Simulation summary

When orthorhombic SbF₃ [Ama2] is calculated with rVV10, the volume is 15.8 Å³/atom. Measurements on SbF3 (Ama2) find a volume of 16.76 Å³/atom (diffraction). We ran r²SCANh on orthorhombic Cs₂Hg₃S₄ [Ibam] and found that its volume is 30.0 Å³/atom. Measurements on it find a volume of 29.19 Å³/atom (293 K, diffraction). When o-Fe₇C₃ [Pnma] is calculated with vdW-DF2, the formation energy is 0.23 eV/atom. We ran r²SCAN+rVV10 on orthorhombic LaNi₁₂B₆ [Cmc2₁] and found that its volume is 10.1 Å³/atom. As measured, it has a volume of 10.37 Å³/atom (diffraction). When Pb7O4(BO3)Br3 [C2/c] is calculated with MS2, the volume is 21.3 Å³/atom. When Pb7O4(BO3)Br3 (C2/c) is measured, the volume is 21.17 Å³/atom (293 K, diffraction). We ran BLYP on monoclinic Bi₄O₃(BO₃)₂ [P2₁/c] and found that its formation energy is -1.68 eV/atom. We ran SCAN on cubic Na₂WO₄ [Fd-3m] and found that its formation energy is -2.35 eV/atom. Experimentally, it has a formation enthalpy of -1545 kJ/mol (reaction calorimetry). We ran r²SCAN+D4 on NaCl-type AgF and found that its formation energy is -1.14 eV/atom. As measured, AgF (Fm-3m) has a formation enthalpy of -204.6 kJ/mol (rock salt (B1), 298.15 K). When Ba4Cu3Ge20 [Pm-3n] is calculated with HSE06+D3, the volume is 21.7 Å³/atom. Experiment gives it a volume of 22.53 Å³/atom (diffraction). We ran r²SCANh on scheelite HfGeO₄ and found that its bulk modulus is 245 GPa. As measured, HfGeO4 (I41/a) has a bulk modulus of 242 GPa (high-pressure angle-dispersive powder X-ray diffraction). We ran HSE06, corrected for spin-orbit coupling on orthorhombic CsCdAuS₂ [Cmme] and found that its formation energy is -0.82 eV/atom. We ran r²SCANh on zincochromite (ZnCr₂O₄) and found that its volume is 10.2 Å³/atom. When ZnCr2O4 (Fd-3m) is measured, the volume is 10.32 Å³/atom (298 K, diffraction). When cubic InTe [Fm-3m] is calculated with HSEsol (remark: the same as without the splitting, since it is a metal in HSEsol), the highest phonon at Γ with LO-TO splitting is 85.9 cm⁻¹. We ran G0W0 and the Bethe-Salpeter equation, for the lowest exciton, which may be dark or indirect on tetragonal BiOCl (on the r2SCAN+rVV10 structure) (remark: estimated for the indirect exciton, with the direct one at 4.11 eV) and found that its computed optical gap is 3.78 eV. Experimentally, it has a band gap of 3.19 eV. When face-centered cubic Au is calculated with r²SCAN+rVV10, the elastic constant C33 is 184 GPa, the elastic constant C44 is 31.6 GPa and the elastic constant C66 is 31.6 GPa. As measured, it has a C44 of 42 GPa (cubic, single crystal, 296.5 K). We ran HSE06 hybrid DFT on chalcopyrite ZnSiAs₂ [I-42d] and found that its lattice constant a is 5.632 Å and its lattice constant c is 10.927 Å. In experiments on it, a = 5.61, c = 10.88 Å.